First-principles data

| crystal | space group | system | theory | remark | result | lab value |
|---|---|---|---|---|---|---|
| La3ZrSb5 | P63/mcm | - | r2SCAN | without dispersion, so weakly bound layers or chains may lie too far apart | a 9.674 Å; c lattice constant 6.426 Å | a = 9.583 Å (295 K, powder X-ray diffraction) |
| bond cleavage in MoNBr3* yielding MoNBr2* and Br* on the Mo/N-terminated (001) facet of β-phase Mo2N | - | - | harmonic transition-state theory on r²SCAN+rVV10//rev-vdW-DF2 | the same calculation in rev-vdW-DF2 missed its lab check on barriers; the barrier may be far too high, as the path may not begin at the reactant's lowest pose | log10 of the forward rate coefficient in s⁻¹ at 200 °C 8.6; log10 of the forward rate coefficient in s⁻¹ at 300 °C 9.3; log10 of the forward rate coefficient in s⁻¹ at 400 °C 9.8; log10 of the reverse reaction rate per site in s⁻¹ at unit coverages and 300 °C 8.6 | - |
| β-silicon nitride | - | Ge-for-N substitution (GeN), charge -2, spin 1/2, on the N site with 3 Si at a mean 1.74 Å, about Cs symmetry, nucleus: N with 3 Si at 1.71 to 1.74 Å, 4.5 Å from the atom with the most spin, mean of 2 alike | HSE06 | this charge is never the stable one | isotropic hyperfine parameter A_iso of ¹⁴N 5.50 MHz; b(¹⁴N) in A∥ = a + 2b 0.31 MHz; e²Qq/h (¹⁴N) -2.09 MHz; EFG asymmetry parameter η 0.24; net spin within the atom's Voronoi cell 0.008 electrons; s-orbital spin population in the atom's PAW sphere 0.002 electrons | - |
| Be-substituted polar orthorhombic ZrO2 with Be on 3.12% of cation sites and 1.56% of the O sites vacant to compensate it | - | (111) layer strained biaxially by 0%, random alloy modelled by a single Zr31BeO63 SQS, no domain walls, long axis as 1 and polarization direction as 3, fluorite taken as the nonpolar reference | r²SCAN+rVV10 | not checked against measurements | elastic modulus C44 82 GPa; elastic modulus C55 78 GPa; elastic modulus C66 114 GPa | - |
| gaseous SO(OH)⁺ | - | singlet, cation of: hydroxooxosulfur | ωB97X-D3(BJ) | - | harmonic wavenumber of normal mode 1 of 6 in order of increasing frequency 457 cm-1; harmonic wavenumber of normal mode 2 of 6 in order of increasing frequency 610 cm-1; harmonic wavenumber of normal mode 3 of 6 in order of increasing frequency 937 cm-1; harmonic wavenumber of normal mode 4 of 6 in order of increasing frequency 1081 cm-1; harmonic wavenumber of normal mode 5 of 6 in order of increasing frequency 1445 cm-1; harmonic wavenumber of normal mode 6 of 6 in order of increasing frequency 3582 cm-1 | - |
| 4H-silicon carbide | - | N at an interstitial site (N_i), 4H polytype, charge +2, spin 1/2, about Cs symmetry, nucleus: Si with 3 C at 1.83 to 1.86 Å and 1 N at 1.84 Å, 1.84 Å from the atom with the most spin, mean of 2 alike | HSE06 | - | net spin within the atom's Voronoi cell -0.001 electrons; s-orbital spin population in the atom's PAW sphere -0.001 electrons; p-projected spin magnetization within the atom's PAW sphere -0.004 electrons; d-orbital spin population in the atom's PAW sphere 0.003 electrons | - |
| parallel bilayer of SnSe2 on GaSe midway between AbbA BcA and AbbA CaB stacking | - | stacking sequence read from the bottom up, capital letters denote anions, lattice-matched by strain | optB86b-vdW | not checked against measurements | potential step (top vacuum minus bottom vacuum) -69.4 mV | - |
| H-free a-SiO_xC_y with 9 at.% C (cell composition Si42C10O64) | - | reaction Si-C + H2O → Si-OH + H-C of one molecule with one Si-C bond, at one 1.98 Å bond picked for a low product, with the attacked Si bonded to 3 O and 1 C, and the leaving C to 4 Si at angles of 108°, 108° and 120° to the bond | r²SCAN on r²SCAN+rVV10 geometries | barely checked against measurements; the glass is a bond-switching model; other bonds change too; probably about 0.2 eV too low, to judge by coupled cluster on molecules; the highest of 3 saddles; includes the molecule's move from another atom, where it may react more easily; a higher saddle may lie on the way | E_act with respect to the molecule's most favorable state next to the bond 1.32 eV | - |
| Zr-doped Pca21 HfO2, 25% of cation sites, with (010)-layered dopants occupying adjacent cation planes in sequence | - | zero stress, Hf24Zr8O64 supercell, lowest-energy unconstrained polarization switching path found for 32 formula units | PBEsol | not checked against measurements | polarisation switching barrier 60.8 meV per formula unit | - |
| amorphous In-Ga-Zn oxide (In:Ga:Zn = 2:3:1) | - | O atom (bonded to 1 In, 1 Ga and 1 Zn; 3.28 Å from the defect) at an O vacancy holding one H (charge -1; as H on metal; the missing O was bonded to 1 In, 2 Ga and 1 Zn; nearest metals Zn at 1.5 Å, Ga at 1.8 Å, Ga at 2.1 Å, Zn at 2.6 Å and In at 3.6 Å) | r2SCAN | not checked against measurements; a learned potential made the glass; metals trap two of the electrons, and in HSE06 such forms are almost never as stable as charge +1; without the cell's charged background, about 0.2 eV higher per unit of positive charge; with the core hole its sign may differ | initial-state O 1s core-level binding energy shift relative to the O average in the defect-free film -0.09 eV; initial-state oxygen 1s core-electron binding energy minus that of the same atom without the defect -0.26 eV | - |
| Sc3PbC | Pm-3m | DFT-r2SCAN optimised crystal structure | LAK | - | ρ₀λ product (constant mean free path approximation) 19.9 ×10⁻¹⁶ Ω m² | - |
| clean C54-TiSi2(001) | - | tetrakis(dimethylamido)molybdenum adsorbed, 1.57 nm² supercell | transition-state theory on rev-vdW-DF2//r²SCAN+rVV10 | not checked against measurements; the slab has a lower form | Arrhenius E_a for molecular desorption at 250 °C 4.20 eV; log10[k_des,mol (s⁻¹)] at 150 °C -25.9; log10[k_des,mol (s⁻¹)] at 250 °C -16.4; log10[k_des,mol (s⁻¹)] at 350 °C -9.9; log10[k_des,mol (s⁻¹)] at 450 °C -5.2 | - |